Computed values

In experiments on AlSb (F-43m), the formation enthalpy is -50.4 kJ/mol. rev-vdW-DF2 predicts that aluminum antimonide has a formation energy of -0.18 eV/atom.